Computed values

crystal	symmetry	system	functional	remark	result	experiment
nickel (Ni)	-	-	vdW-DF-cx	-	C<sub>12</sub> 179.2 GPa; C<sub>44</sub> 141.9 GPa; max. atomic spin moment m<sub>s</sub> 0.613 Bohr magnetons	C12 153 GPa (298 K), C44 118 GPa (fcc, single crystal), ordered moment 0.6 μB (for Ni, reduced to saturation at 0 K)
Mg3 Si1	P6<sub>3</sub>/m, no. 176	-	SCAN	doubtful: it includes the strain energy of another functional's geometry	ΔH<sub>f</sub> 0.01 eV/atom	-
alpha-TiNBr	Pmmn	-1.5% uniaxial strain along [001]	vdW-DF-C09	-	wavenumber of the lowest-lying optical phonon at the Brillouin zone centre (negative if imaginary) 78.39 cm⁻¹	-
Mo1 Nb1 S4	P-6m2, no. 187	-1% uniaxial strain parallel to [1-100]	LDA	-	density of states N(E) averaged over approximately E<sub>F</sub> ± 0.2 eV 0.421 states/eV per atom	-
BiTaSe4	P-6m2	-	PBE+D3(BJ)	-	density of states N(E) averaged over approximately E<sub>F</sub> ± 0.2 eV 0.745 states/eV per atom	-
Ba2CaTi3O9	Cmm2	-	rigid-ion Morse (force field)	doubtful	Hill shear modulus 88.71 GPa; Hill-averaged Young's modulus 225.9 GPa; Poisson's ratio (Voigt–Reuss–Hill average) 0.274; polycrystalline longitudinal elastic wave velocity v<sub>l</sub> 7.262 km/s; S-wave velocity of the polycrystalline material 4.054 km/s; Debye temperature from elastic constants 581.3 K	-
Li3 O12 Ta1 Te4	P1, no. 1	-	PBE	-	crystal density 5.119 g/cm3; average nearest-neighbor distance ⟨d<sub>NN</sub>⟩ 1.913 angstrom; cell parameter a 5.675 angstrom; b-axis lattice constant 6.574 angstrom; lattice constant c 7.999 angstrom; avg. NN distance at the Ta site (5 neighbors) 2.004 angstrom	-
ordered GeS<sub>0.5</sub>Se<sub>0.5</sub>	-	2D sheet, biaxial strain ε<sub>∥</sub> = +2%	LDA	-	ionisation energy 4.83 eV	-
ordered PbTi<sub>0.5</sub>Zr<sub>0.5</sub>O<sub>3</sub>	P4/mmm, no. 123	-	MACE-MPA-0 (machine-learned potential)	-	wavenumber of the lowest-lying optical phonon at the Brillouin zone centre (negative if imaginary) -214.6 cm⁻¹	-
dimolybdenum nitride (Mo<sub>2</sub>N)	R-3m, no. 166	-	PBEsol	-	crystal density 9.726 g/cm3; average nearest-neighbor distance ⟨d<sub>NN</sub>⟩ 2.126 angstrom; cell parameter a 2.872 angstrom; lattice constant c 14.77 angstrom; avg. NN distance at the Mo site (3 neighbors) 2.126 angstrom	Mo2N (phase not stated): density 9.46 g/cm³
Pb2FeNbO6	P4/mmm	-	RPBE	doubtful	atomic volume 13.5 Å3/atom	-
molybdenum diselenide (MoSe<sub>2</sub>)	Pa-3, no. 205	-	PBE	-	net magnetization 0.65 μ_B/atom	-